Computed values

monoclinic La2PtGa2 (C2/m) | r²SCAN | spectral reflectance R(λ) at 450 nm: 43 % | spectral reflectance R(λ) at 550 nm: 49 % | spectral reflectance R(λ) at 633 nm: 53 % | spectral reflectance R(λ) at 650 nm: 55 %
monoclinic Sr2Ca2IrO6 (C2) | r²SCAN | volume magnetization μ_0M: 0.077 T
trigonal MgTaTeO6 (P-31c) | r²SCAN | NN Ta–O separation: 2.00 Å | NN Te–O separation: 2.04 Å | NN Mg–O separation: 2.19 Å
tetragonal Sr2Pt4Zn3Sb (P-4m2) | r²SCAN | spectral width of the indefinite-permittivity range: 0.00 eV | average interband contribution to Im(ε) in the 800–2500 nm range: 38
cubic Yb4Os7Ge6 (Im-3m) | r²SCAN | B_0: 178 GPa
trigonal PbRhPuO6 (P-31c) | r²SCAN+U | EFG V_zz (Pb): -12.5 ×10²¹ V/m² | EFG asymmetry (Pb): 0.00 | EFG V_zz (Rh): -3.53 ×10²¹ V/m² | EFG asymmetry (Rh): 0.00 | EFG V_zz (O): -7.18 ×10²¹ V/m² | EFG asymmetry (O): 0.64
tetragonal ZrPdIn5 (P4/mmm) | r²SCAN | ε″ (interband, 3 eV): 17 | ε″ (interband, 5 eV): 6.6
monoclinic C9H18ClN (P21) | r²SCAN+rVV10 | elastic stiffness constant C46: 2.0 GPa
orthorhombic ordered InSb0.75P0.25 (Pmm2) | r²SCAN+rVV10 | reflection dip wavelength λ_dip: 440 nm | reflectance R(λ_dip): 38 %
tetragonal BaMg2As2 (I4/mmm) | r²SCAN+rVV10 | NN Mg–As separation: 2.66 Å | NN Ba–As separation: 3.58 Å
YSbF8 (P21/m) | r²SCAN shifted to the HSE06 gap | index of refraction at 589 nm almost perpendicular to the ab-plane: 1.48 | RI at 589 nm (vibration direction 3° from a): 1.50 | refractive index for 589 nm light polarised parallel to the b-axis: 1.51
C14H28MnN6O4S2 (P-1) | r²SCAN+rVV10 | NN H–C separation: 1.09 Å | NN N–C separation: 1.18 Å | NN C–O separation: 1.24 Å | NN C–S separation: 1.62 Å | NN N–Mn separation: 2.15 Å
Sc4Se3S (Cmmm) | r²SCAN | B_0: 91 GPa
orthorhombic Hf6CrRu5 (Immm) | r²SCAN | DOS at E_F with SOC: 0.39 per eV per atom | cohesive energy E_c including the spin-orbit interaction: 6.54 eV/atom
monoclinic Sr4Mg3Ag2 (C2/m) | r²SCAN | ΔH_f: -0.13 eV/atom
orthorhombic CsLuMnS3 (Cmcm) | r²SCAN+rVV10 | density of states effective mass for electrons: 4.5 mₑ | N_c at 300 K: 2.4e+20 per cm³ | energy of the next same-spin conduction band above the lowest conduction band: 0.02 eV | hole effective mass: 5.0 mₑ | hole DOS mass m_dh: 9.0 mₑ | N_V (300 K): 6.7e+20 per cm³
monoclinic Rb3Au2TlSb2 (Pm) | r²SCAN+rVV10 | number of electrons in occupied 6p states per Tl atom: 1.4 | number of electrons in occupied 5s states per Sb atom: 1.7 | Sb 5s-band center vs. VBM (occupied states): -8.96 eV | number of electrons in occupied 5p states per Sb atom: 4.1 | Sb 5p-band center vs. VBM (occupied states): -1.99 eV
tetragonal PdCuSn (I4mm) | r²SCAN | average Pd Bader charge: -0.54 e | average Cu Bader charge: 0.06 e | average Sn Bader charge: 0.49 e
C8H20Cl2CoN4O4 (P-1) | r²SCAN+rVV10 | volume: 9.6 Å^3/atom; vs experiment: volume = 10.23 Å³/atom (150 K, diffraction)
rhombohedral RbLaSe2 (R-3m) | r²SCAN+rVV10 | shear modulus: 21.3 GPa | Young's modulus E: 53.4 GPa | Poisson ratio: 0.26 | crystallographic density D_x: 4.72 g/cm^3 | bulk modulus: 36.2 GPa | universal elastic anisotropy index: 0.72
monoclinic Ag2CuRhO4 (P2/m) | r²SCAN+U | NN Rh–O separation: 1.97 Å | NN Cu–O separation: 1.99 Å | NN Ag–O separation: 2.02 Å
tetragonal YScPdZn (P4mm) | r²SCAN | Y 4d PDOS at E_F (states/eV/Y atom): 0.78 | Sc 3d PDOS at E_F (states/eV/Sc atom): 0.78 | Pd 4d PDOS at E_F (states/eV/Pd atom): 0.15 | Zn 3d PDOS at E_F (states/eV/Zn atom): 0.014
Lu2Cu2In (P4/mbm) | r²SCAN | number of electrons in occupied 5d states per Lu atom: 2.3 | centroid of the occupied Lu 5d PDOS (E_F = 0): -2.32 eV | number of electrons in occupied 4f states per Lu atom: 14 | centroid of the occupied Lu 4f PDOS (E_F = 0): -4.93 eV | number of electrons in occupied 3d states per Cu atom: 9.7 | centroid of the occupied Cu 3d PDOS (E_F = 0): -3.43 eV
triclinic FeSnF6 (P-1) | r²SCAN+U | absolute value of the spin moment μ_S at the Fe site (SOC included): 3.49 μB